{"compound": "Heusler Ni2TiGa", "space_group": "Fm-3m", "method": "vdW-DF2", "E_form [eV per atom]": -0.4, "expt.": "formation enthalpy = -170 kJ/mol (298 K, direct reaction calorimetry)"}
{"compound": "tetragonal LaOCl", "method": "DFT (PBE)", "E_form [eV per atom]": -3.2, "expt.": "formation enthalpy = -1014 kJ/mol (powder, average of published experimental values)"}
{"compound": "M-type hexaferrite BaFe12O19", "method": "DFT (r2SCAN)", "E_form [eV per atom]": -1.8}
{"compound": "CeRu4Sb12", "space_group": "Im-3", "method": "PBE0", "E_form [eV per atom]": -0.5}